Simulation summary

SnPbSSe (R3m, no. 160) | PET-OMAD-S (machine-learned potential) | elastic stiffness constant C44: 44.65 GPa | polycrystalline Poisson's ratio ν (Hill average): 0.297 | polycrystalline P-wave velocity: 3.498 km/s | polycrystalline transverse sound velocity: 1.880 km/s | elastic Debye temperature θD: 211.0 K
fcc aluminum | PW91 | elastic stiffness constant C44: 31.74 GPa | polycrystalline Poisson's ratio ν (Hill average): 0.328 | polycrystalline P-wave velocity: 6.495 km/s | polycrystalline transverse sound velocity: 3.287 km/s | elastic Debye temperature θD: 430.3 K [experiment: C44 = 28.34 GPa (single crystal, 300 K), Poisson's ratio = 0.35 (refined aluminium), longitudinal speed of sound = 6.3 km/s (293 K), transverse speed of sound = 3.04 km/s (approximate), Debye temperature = 375 K]
delta-niobium nitride, constrained to the HfN lattice | PBE | elastic stiffness constant C44: 67.77 GPa | polycrystalline Poisson's ratio ν (Hill average): 0.305 | polycrystalline P-wave velocity: 6.725 km/s | polycrystalline transverse sound velocity: 3.562 km/s | elastic Debye temperature θD: 522.8 K [experiment: unstrained NbN (Fm-3m): C44 = 117 GPa (295 K, neutron scattering), Poisson's ratio = 0.26 (sound velocity), Debye temperature = 363 K (calorimetric, heat capacity); unstrained NbN (hexagonal epsilon-NbN, P63/mmc): longitudinal speed of sound = 8.77 km/s (ceramic, 300 K, ultrasonic interferometry), transverse speed of sound = 4.91 km/s (ceramic, 300 K, ultrasonic interferometry)]
Ag2AlGaS4 (I-4, no. 82) | PET-OMAD-S+D3(BJ) (machine-learned potential) | elastic stiffness constant C44: 12.40 GPa
HfTa2TiSi4 (R3m, no. 160) | MACE-MPA-0 (machine-learned potential) | elastic stiffness constant C44: 121.1 GPa | polycrystalline Poisson's ratio ν (Hill average): 0.258 | polycrystalline P-wave velocity: 4.996 km/s | polycrystalline transverse sound velocity: 2.853 km/s | elastic Debye temperature θD: 367.1 K
ordered Sn0.2Ge0.4Si0.4 (R3m, no. 160) | PET-OMat-S (machine-learned potential) | elastic stiffness constant C44: 36.49 GPa | polycrystalline Poisson's ratio ν (Hill average): 0.225 | Vickers hardness (empirical model): 6.076 GPa | polycrystalline P-wave velocity: 5.134 km/s | polycrystalline transverse sound velocity: 3.059 km/s | elastic Debye temperature θD: 346.1 K
AlBNSb (R3m, no. 160) | PET-OMAD-S (machine-learned potential) | elastic stiffness constant C44: 49.14 GPa | polycrystalline Poisson's ratio ν (Hill average): 0.259 | polycrystalline P-wave velocity: 6.571 km/s | polycrystalline transverse sound velocity: 3.748 km/s | elastic Debye temperature θD: 510.0 K
Cd3SSeTe (P3m1, no. 156) | Stillinger-Weber (force field) | elastic stiffness constant C44: 26.46 GPa | polycrystalline Poisson's ratio ν (Hill average): 0.268 | polycrystalline P-wave velocity: 3.947 km/s | polycrystalline transverse sound velocity: 2.222 km/s | elastic Debye temperature θD: 240.6 K
ordered Ba0.8Sr0.2O (I4/mmm, no. 139) | rigid-ion Morse (force field) | elastic stiffness constant C44: 18.58 GPa
Sc6GaC2Bi (P4/mmm) | PET-MAD-S 1.6 (machine-learned potential) | elastic stiffness constant C44: 64.36 GPa
wurtzite cadmium oxide | PBEsol (remark: doubtful) | elastic stiffness constant C44: 17.88 GPa | polycrystalline Poisson's ratio ν (Hill average): 0.425 | polycrystalline P-wave velocity: 4.359 km/s | polycrystalline transverse sound velocity: 1.571 km/s | elastic Debye temperature θD: 209.6 K [experiment: CdO (NaCl structure, Fm-3m): Debye temperature = 255 K (diffraction, neutral-atom scattering factors, X-ray Debye-Waller factors)]
V (vanadium) (Im-3m, no. 229) | PBEsol | elastic stiffness constant C44: 19.79 GPa | polycrystalline Poisson's ratio ν (Hill average): 0.418 | polycrystalline P-wave velocity: 6.114 km/s | polycrystalline transverse sound velocity: 2.292 km/s | elastic Debye temperature θD: 329.5 K [experiment: C44 = 42.6 GPa (cubic, single crystal, 293 K), Poisson's ratio = 0.363 (bcc), longitudinal speed of sound = 5.93 km/s (polycrystal, 295 K, ultrasonic interferometry), transverse speed of sound = 2774 m/s (293 K), Debye temperature = 380 K (calorimetric, low-temperature limit)]
ordered Ta0.5Nb0.5C (P-3m1, no. 164) | PET-OMAD-S (machine-learned potential) | elastic stiffness constant C44: 155.1 GPa | polycrystalline Poisson's ratio ν (Hill average): 0.261 | polycrystalline P-wave velocity: 6.815 km/s | polycrystalline transverse sound velocity: 3.877 km/s | elastic Debye temperature θD: 570.3 K
LiSbSe2 (R-3m, no. 166) | PET-MAD-S 1.6 (machine-learned potential) | elastic stiffness constant C44: 21.68 GPa | polycrystalline Poisson's ratio ν (Hill average): 0.239 | polycrystalline P-wave velocity: 3.724 km/s | polycrystalline transverse sound velocity: 2.180 km/s | elastic Debye temperature θD: 252.4 K
In2GaAlO6 (R3, no. 146) | MACE-MPA-0 (machine-learned potential) | elastic stiffness constant C44: 75.42 GPa | polycrystalline Poisson's ratio ν (Hill average): 0.304 | polycrystalline P-wave velocity: 6.765 km/s | polycrystalline transverse sound velocity: 3.591 km/s | elastic Debye temperature θD: 534.6 K
rocksalt zirconium nitride (Fm-3m, no. 225) | PBEsol | elastic stiffness constant C44: 127.2 GPa | polycrystalline Poisson's ratio ν (Hill average): 0.248 | polycrystalline P-wave velocity: 8.127 km/s | polycrystalline transverse sound velocity: 4.706 km/s | elastic Debye temperature θD: 683.4 K [experiment: C44 = 138 GPa (295 K, neutron scattering), Poisson's ratio = 0.25, Debye temperature = 515 K (calorimetric, heat capacity)]
TlGaAl2Sb4 (P-4m2, no. 115) | PET-OMat-S (machine-learned potential) | elastic stiffness constant C44: 30.50 GPa
Hg2SeTe (R3m) | MACE-MPA-0 (machine-learned potential) | elastic stiffness constant C44: 12.19 GPa | polycrystalline Poisson's ratio ν (Hill average): 0.337 | polycrystalline P-wave velocity: 2.767 km/s | polycrystalline transverse sound velocity: 1.373 km/s | elastic Debye temperature θD: 141.4 K
SnSi6C7 (R3m, no. 160) | PET-MAD-S 1.6+D3(BJ) (machine-learned potential) | elastic stiffness constant C44: 129.7 GPa
Mg2PbBiBr3 (P4/mmm) | PET-OMat-S (machine-learned potential) | elastic stiffness constant C44: 10.28 GPa
InBNSb (R3m, no. 160) | PET-OMat-S (machine-learned potential) | elastic stiffness constant C44: 28.87 GPa | polycrystalline Poisson's ratio ν (Hill average): 0.277 | polycrystalline P-wave velocity: 4.798 km/s | polycrystalline transverse sound velocity: 2.663 km/s | elastic Debye temperature θD: 338.6 K
Sn3Ge2Si (P3m1, no. 156) | GFN1-xTB (tight binding) | elastic stiffness constant C44: 20.13 GPa
ZrHf2C2N (P3m1, no. 156) | MACE-MPA-0 (machine-learned potential) | elastic stiffness constant C44: 192.0 GPa | polycrystalline Poisson's ratio ν (Hill average): 0.221 | polycrystalline P-wave velocity: 6.925 km/s | polycrystalline transverse sound velocity: 4.147 km/s | elastic Debye temperature θD: 590.2 K
Ga3SbAs2 (P3m1, no. 156) | PBEsol+D3(BJ) (remark: doubtful) | elastic stiffness constant C44: 33.25 GPa | polycrystalline Poisson's ratio ν (Hill average): 0.281 | Vickers hardness (empirical model): 5.036 GPa | polycrystalline P-wave velocity: 4.483 km/s | polycrystalline transverse sound velocity: 2.473 km/s | elastic Debye temperature θD: 282.9 K